DFT results

formula & symmetry & system & functional & remark & result & measured \\
\hline
IrSbS & P2₁/c, monoclinic & - & DFT (LDA) & - & calculated E_gap 0.50 eV & - \\
CoFe & P-3m1 & - & DFT-PBEsol & - & net spin moment 2.16 μB per atom & CoFe (Pm-3m): saturation moment per atom = 2.4 μB (nearly complete atomic order) \\
Co₂Fe₅Pd & Imm2, orthorhombic & - & SevenNet-0 (machine-learned potential) & - & bulk modulus B 119 GPa & - \\
RaIrNiSe₆ & P6̄m2, hexagonal & - & PET-MAD-S 1.6 (machine-learned potential) & doubtful: it relaxed to a cell whose proportions differ from the given one's by over 8% & lowest zone-centre optic mode frequency (negative when imaginary) -37.30 1/cm & - \\
BaNi₄O₇ & P6₃/m, hexagonal & - & SevenNet-0 (machine-learned potential) & - & bulk modulus B 74 GPa & - \\
Ag2PbSiO4 & I-4 & - & DFT-PBEsol & - & calculated minimum direct band gap 1.562 eV & - \\
langasite-type Ba₃Fe₃Si₂TaO₁₄ & - & spins up-up-down & DFT-r2SCAN & - & net spin moment 0.22 μB per atom & - \\
Ca₂OF₂ & P3̄m1, trigonal & - & DFT-r2SCAN & - & calculated minimum direct band gap 5.717 eV & - \\
Y2Zr2Se3S3 & Pm & - & DFT-HSE06 & - & ΔHf -1.85 eV per atom & - \\
In₂Ga₃Al₃As₈ & P3m1, trigonal & P3m1 order with 20% unlike pairs & PET-MAD-S 1.6+D3(BJ) (machine-learned potential) & - & volume per atom 23.9 Å³/atom & - \\
Cs₄PtO₄ & C2/m, monoclinic & - & SevenNet-0 (machine-learned potential) & - & ΔHf -1.09 eV per atom & - \\
GeSiO₄ & Cmmm, orthorhombic & - & rigid-ion Morse (force field) & - & volume per atom 8.9 Å³/atom & - \\
ScNi2 & Fd-3m & at 10 GPa & DFT-r2SCAN & - & volume per atom 12.7 Å³/atom & ScNi2 (Fd-3m) at ambient pressure: volume = 13.72 Å³/atom (diffraction) \\
VSi₄C₄Sn & Cm, monoclinic & - & DFT-PBEsol & - & mean distance d_avg of the 4 nearest atoms from the V site 2.266 Å & - \\
Ag7Pb & Fm-3m & - & DFT-HSE06 & - & lowest zone-centre optic mode frequency (negative when imaginary) 49.89 1/cm & - \\
TiNb4 & C2/m & - & r2SCAN+SOC & - & electronic DOS in a window of about ±0.2 eV centered on the Fermi energy 1.350 states/eV per atom & - \\
S (sulfur) & Cmcm, orthorhombic & at 3 GPa & HSE06+D3 & - & conduction-band effective mass 0.25 mₑ & - \\
C₆H₇ClO₃ & P1, triclinic & - & rVV10 & - & volume per atom 9.2 Å³/atom & - \\
Co₂Al₅ & P6₃/mmc, hexagonal & +1.6% biaxial strain in the (11-20) plane & DFT-r2SCAN & - & electronic DOS in a window of about ±0.4 eV centered on the Fermi energy 0.259 states/eV per atom; strain energy 5.880 meV/atom; mean in-plane stress (negative in compression) 4.259 GPa & - \\
anti-CdI2-type Ti2O & P-3m1 & -3% uniaxial strain along [1-100], other dimensions held & SCAN & - & electronic DOS in a window of about ±0.2 eV centered on the Fermi energy 0.327 states/eV per atom; average Fermi velocity 4.149 10⁵ m/s & - \\
Ruddlesden–Popper Sr₃Ti₂O₇ & I4/mmm, tetragonal & -4.5% biaxial strain in the (110) plane, other dimensions held & PET-OMat-S+D3(BJ) (machine-learned potential) & - & strain energy 66.66 meV/atom; mean in-plane stress (negative in compression) -20.55 GPa & - \\
PrAlH₆ & R3̄m, rhombohedral & - & WC & - & net spin moment 0.25 μB per atom & - \\
rock-salt YS & Fm-3m & - & DFT (LDA) & - & electronic DOS in a window of about ±0.2 eV centered on the Fermi energy 0.441 states/eV per atom; average Fermi velocity 8.947 10⁵ m/s & - \\
Al2CO & R-3m & - & DFT-r2SCAN & - & cell parameter a 3.060 Å; c lattice constant 29.22 Å; mass per unit volume 3.447 g/cm³; mean NN distance 1.948 Å & Al2CO (wurtzite, P63mc): density = 3.09 g/cm³ (X-ray density) \\
Hf₂Ge₂TiO₁₀ & R3m, rhombohedral & - & DFT-r2SCAN & - & harmonic mean of the directional hole effective masses 0.914 mₑ & - \\
NaCl-type mercury sulfide & - & - & MACE-MPA-0 (machine-learned potential) & - & aggregate compressional wave velocity VP 3.296 km s⁻¹; S-wave velocity of the polycrystalline material 1.514 km s⁻¹; θD^el 181.6 K & HgS (cinnabar, P3121): longitudinal speed of sound = 2.4 km/s, transverse speed of sound = 1.27 km/s; HgS (phase not stated): Debye temperature = 152 K (calorimetric, extrapolated to 0 K) \\
C₁₈H₁₄O₂S₂ & P1̄, triclinic & at 4 GPa & optB88-vdW & - & volume per atom 8.6 Å³/atom & C18H14O2S2 (P-1) at ambient pressure: volume = 10.94 Å³/atom (293 K, diffraction) \\
CsLiSn4Cl10 & I422 & - & DFT-PBEsol & - & ΔHf -1.26 eV per atom & - \\
Ni₁₃CoIr₂ & P4/mmm, tetragonal & - & MACE-MPA-0 (machine-learned potential) & - & ΔHf 0.12 eV per atom & - \\
AlCo3 & Pm-3m & - & SCAN & - & volume per atom 11.5 Å³/atom & - \\
Pb₄Nb₂O₉ & P6₃/m, hexagonal & - & DFT-HSE06 & - & calculated E_gap 3.82 eV & - \\
Zn₂P₂O₇ (zinc pyrophosphate) & P2₁/c, monoclinic & - & DFT-HSE06 & - & calculated minimum direct band gap 6.453 eV & - \\